DFT results

| Compound | Symmetry | System | expt. | Theory | Remark | Result |
|---|---|---|---|---|---|---|
| trigonal AgSn2Sb2 | P-3m1 | at 2 GPa | - | DFT-PBE | - | electronic DOS in a window of about ±0.2 eV centered on the Fermi energy 0.496 states/eV per atom |
| tetragonal Li2Be2CTe | P4mm | at 15 GPa | - | PBEsol+D3 | - | electronic DOS in a window of about ±0.2 eV centered on the Fermi energy 0.158 states/eV per atom |
| orthorhombic Ti2CN | Pmmn | - | - | DFT-PBEsol | - | electronic DOS in a window of about ±0.2 eV centered on the Fermi energy 0.284 states/eV per atom |
| rhombohedral Sn3Si2Ge5 | R3m | -0.8% uniaxial strain along [0001] | - | revPBE+D3(BJ) | - | electronic DOS in a window of about ±0.2 eV centered on the Fermi energy 0.058 states/eV per atom |
| α-WP2 | - | +1.6% uniaxial strain along [010], other dimensions held | - | DFT-PBE | - | electronic DOS in a window of about ±0.2 eV centered on the Fermi energy 0.293 states/eV per atom |
| cubic Mo3Ga | Pm-3n | on the lattice of Cr3Ga | - | DFT (r2SCAN) | - | electronic DOS in a window of about ±0.2 eV centered on the Fermi energy 0.264 states/eV per atom |
| monoclinic Ge5C3 | Cm | - | - | DFT-PBE | - | electronic DOS in a window of about ±0.2 eV centered on the Fermi energy 0.122 states/eV per atom |
| antiperovskite La3InN | - | -3% biaxial strain in the (001) plane, other dimensions held | - | DFT (LDA) | - | electronic DOS in a window of about ±0.2 eV centered on the Fermi energy 0.515 states/eV per atom |
| cubic AlCu | Pm-3m | at 4 GPa | - | DFT-PBE | - | electronic DOS in a window of about ±0.2 eV centered on the Fermi energy 0.325 states/eV per atom |
| Nb | - | - | - | DFT-PBE | - | electronic DOS in a window of about ±0.2 eV centered on the Fermi energy 1.535 states/eV per atom; average band velocity magnitude at EF 5.536 10⁵ m/s |
| wüstite (FeO) | - | started as rocksalt | ordered moment 4.03 μB (for Fe, for the composition Fe₀.₉₉O, at 8 K, by neutron diffraction, on a powder) | DFT (r2SCAN) | - | electronic DOS in a window of about ±0.2 eV centered on the Fermi energy 0.638 states/eV per atom; spin polarization near the Fermi level -99.63 %; largest on-site spin moment 3.684 μ_B |
| Pd | - | at 6 GPa | - | revPBE | - | electronic DOS in a window of about ±0.2 eV centered on the Fermi energy 2.115 states/eV per atom; average band velocity magnitude at EF 2.970 10⁵ m/s |
| CsCl-type LuIr | - | -0.5% biaxial strain in the (001) plane | - | DFT (r2SCAN) | doubtful | electronic DOS in a window of about ±0.2 eV centered on the Fermi energy 0.183 states/eV per atom; average band velocity magnitude at EF 2.391 10⁵ m/s |
| ZrCoH3 | Cmcm | +2.25% shear strain between [001] and [010] | - | DFT-PBE | - | electronic DOS in a window of about ±0.2 eV centered on the Fermi energy 0.370 states/eV per atom; spin polarization near the Fermi level 1.19 %; largest on-site spin moment 0.653 μ_B; total energy per atom referenced to zero strain 0.841 meV per atom; shear stress σs 1.504 GPa |
| NiAs-type NiS | - | +2.4% biaxial strain in the (0001) plane | - | DFT-PBE | - | electronic DOS in a window of about ±0.2 eV centered on the Fermi energy 0.716 states/eV per atom; average band velocity magnitude at EF 3.487 10⁵ m/s; total energy per atom referenced to zero strain 10.51 meV per atom; ⟨σ∥⟩ (tension positive) 5.147 GPa |
| tetragonal RuNi | P4/mmm | +3% uniaxial strain along [100], other dimensions held | - | DFT (LDA) | - | electronic DOS in a window of about ±0.2 eV centered on the Fermi energy 1.381 states/eV per atom; average band velocity magnitude at EF 3.735 10⁵ m/s; total energy per atom referenced to zero strain 13.93 meV per atom; σ (uniaxial, tension positive) 12.38 GPa |
| Ag2Te | F-43m | - | - | PBE+D3(BJ) | doubtful: the average over energy may be far from the value at the Fermi level itself, and can even change the other way | electronic DOS in a window of about ±0.2 eV centered on the Fermi energy 0.112 states/eV per atom |
| orthorhombic YbScSb4 | Amm2 | - | - | DFT-PBE | doubtful | electronic DOS in a window of about ±0.2 eV centered on the Fermi energy 0.579 states/eV per atom |
| B2 ZrRu | - | -2.4% biaxial strain in the (001) plane | - | DFT-PBEsol | - | electronic DOS in a window of about ±0.2 eV centered on the Fermi energy 0.352 states/eV per atom; average band velocity magnitude at EF 6.708 10⁵ m/s; total energy per atom referenced to zero strain 24.02 meV per atom; ⟨σ∥⟩ (tension positive) -9.892 GPa |
| tetragonal NbAlC2 | P4/mmm | on the lattice of HfAlC2 | - | DFT-PBEsol | - | electronic DOS in a window of about ±0.2 eV centered on the Fermi energy 0.273 states/eV per atom; average band velocity magnitude at EF 4.519 10⁵ m/s |
| BC8 Sn | - | - | - | rSCAN | - | electronic DOS in a window of about ±0.2 eV centered on the Fermi energy 0.248 states/eV per atom |
| orthorhombic PtNi5Si3 | Amm2 | - | - | DFT (LDA) | - | electronic DOS in a window of about ±0.2 eV centered on the Fermi energy 0.263 states/eV per atom |
| orthorhombic Mo2PtAg | Pmm2 | -1.2% uniaxial strain along [010] | - | revPBE | - | electronic DOS in a window of about ±0.2 eV centered on the Fermi energy 0.556 states/eV per atom |
| orthorhombic Si2CGe | Pmn2_1 | -0.75% biaxial strain in the (001) plane | - | DFT-PBE | - | electronic DOS in a window of about ±0.2 eV centered on the Fermi energy 0.116 states/eV per atom; ⟨σ∥⟩ (tension positive) -1.619 GPa |
| tetragonal ZrMoC2 | P4/mmm | - | - | DFT (r2SCAN) | - | electronic DOS in a window of about ±0.2 eV centered on the Fermi energy 0.411 states/eV per atom; average band velocity magnitude at EF 6.508 10⁵ m/s |
| trigonal TaSiC2 | P3m1 | +4.5% biaxial strain in the (0001) plane | - | DFT-PBE | - | electronic DOS in a window of about ±0.2 eV centered on the Fermi energy 0.488 states/eV per atom; average band velocity magnitude at EF 3.408 10⁵ m/s; total energy per atom referenced to zero strain 55.68 meV per atom; ⟨σ∥⟩ (tension positive) 15.05 GPa |
| Hf4Ga3Al | Pmmm | - | - | DFT-PBEsol | - | electronic DOS in a window of about ±0.2 eV centered on the Fermi energy 0.701 states/eV per atom |
| Mn | Fm-3m | - | - | WC | - | electronic DOS in a window of about ±0.2 eV centered on the Fermi energy 1.430 states/eV per atom; average band velocity magnitude at EF 4.136 10⁵ m/s |
| orthorhombic LuRhCo | Imma | +3% biaxial strain in the (001) plane | - | DFT-PBEsol | - | electronic DOS in a window of about ±0.2 eV centered on the Fermi energy 1.193 states/eV per atom; spin polarization near the Fermi level -30.49 %; largest on-site spin moment 1.206 μ_B; total energy per atom referenced to zero strain 16.21 meV per atom; ⟨σ∥⟩ (tension positive) 4.790 GPa |
| Sc3V3Bi2 | Amm2 | at 1 GPa | - | DFT-PBEsol | doubtful | electronic DOS in a window of about ±0.2 eV centered on the Fermi energy 1.169 states/eV per atom |
| rhombohedral LaTi2BiO6 | R32 | +0.8% biaxial strain in the (0001) plane | - | SCAN | - | electronic DOS in a window of about ±0.2 eV centered on the Fermi energy 0.357 states/eV per atom |
| 1T-RhTe2 | P-3m1 | - | - | WC | - | electronic DOS in a window of about ±0.2 eV centered on the Fermi energy 0.537 states/eV per atom |